Calculations on the (11-20) face of RhPd (space group P3m1) (film thickness 8.1 Å) with HSE06 (remark: doubtful: it includes the strain energy of another functional's geometry) yield a surface energy of 1.87 J/m².
With SevenNet-l3i5 (machine-learned potential), we obtain for a neutral Ge self-interstitial in SrRu2GeP (space group I4mm) (25-atom cell, chemical potentials of the pure elements) a formation energy of 2.18 eV.
Calculations on AlGeP (space group P3m1) with r²SCAN yield a volume of 21.3 Å³ per atom.
Calculations on CsZnBr3 (space group C2/m) with r²SCAN yield a volume of 36.3 Å³ per atom.
With HISS, we obtain for the neutral O vacancy (3-fold site) in BiTaO4 (space group Pnc2) (simulation box of 24 atoms) (remark: doubtful) a calculated widest gap near the Fermi level of 2.385 eV. As measured, undoped BiTaO4 (P-1) has a band gap of 2.77 eV (powder, UV-visible diffuse reflectance).
Calculations on an Au-on-Rh substitution (14-fold site) in Sc3RhPt3 (space group R-3) (sublattice concentration 1/4) with r²SCAN+rVV10 yield a density of states within about 0.4 eV of the Fermi level of 0.476 states/eV per atom.
Calculations on Hf2FePtSb2 (space group I-42d) with mTASK yield a hole mass (harmonic mean over directions) of 1.108 m_e.
Calculations on the neutral F vacancy in alpha-GaF3 (F-rich environment, 32 atoms per supercell) with r²SCAN yield a formation energy of 5.94 eV.